Calculated properties

compound, symmetry, system, method, remark, result, measured
AgCuPS4, I-4, "neutral S_{Ag}, 35-atom supercell", r²SCAN, -, average DOS within approximately ±0.4 eV of the Fermi level 0.509 states/eV per atom, -
Cs2SnBr4I2, I4/mmm, "(101) surface, 12.8 Å film", HSE, -, calculated Eg (direct) 2.178 eV, "Cs2SnBr4I2 (alloy, Fm-3m): optical gap = 1.63 eV (film, UV-vis-NIR absorption edge)"
F6FrOs, R-3, "(11-20) facet, 12.1 Å thick", GGA-PBEsol, -, surface formation energy 0.1 J/m², -
In3Mg3PdRh2, P-62m, "neutral Pd_{In}, vs. pure elements, 27 atoms/cell", SCAN+rVV10, doubtful: it includes the strain energy of another functional's geometry, formation energy E_f 0.5 eV, -